| Formula | Space group | System | Theory | Remark | V/N [Å³/atom] | measured |
|---|---|---|---|---|---|---|
| tetragonal nickel aluminum antimonide Ni2AlSb | P4mm | +1.5% biaxial strain in the (100) plane | PBE | - | 15.1 | - |
| rhombohedral ordered Al0.5In1.5O3 | R3 | +0.8% biaxial strain in the (0001) plane | PET-OMat-S (machine-learned potential) | - | 12.1 | - |
| Ge3Si | Pmn21 | - | LDA | - | 21.2 | - |
| monoclinic SnC3O8 | C2 | - | PBEsol | - | 9.4 | - |
| orthorhombic manganese distannide | Fddd | - | PBE | not the ground state | 20.0 | MnSn2 (I4/mcm): volume 19.94 Å³/atom (157 K, diffraction) |
| rhombohedral zinc phosphide ZnP3 | R-3m | - | PET-OMat-S (machine-learned potential) | - | 17.6 | - |
| Zn3S2Se | I-4m2 | - | PBE+D4+U | - | 19.6 | - |
| cubic ordered In0.5Al0.5As | F-43m | - | PBE+D3(BJ) | - | 25.9 | - |
| cubic Tl3PBr6 | Fm-3m | at 1.5 GPa | LDA | - | 30.4 | - |
| hexagonal ordered In0.5Ga0.5Te | P-6m2 | -0.8% biaxial strain in the (0001) plane | PET-OMAD-S+D3(BJ) (machine-learned potential) | - | 29.9 | - |
| cubic copper | Im-3m | - | rev-vdW-DF2 | - | 11.8 | Cu (Fm-3m): volume 11.79 Å³/atom (293 K, diffraction) |
| rhombohedral cadmium manganese selenide CdMnSe2 | R-3m | -1.5% uniaxial strain along [0001] | MACE-MPA-0 (machine-learned potential) | - | 22.1 | - |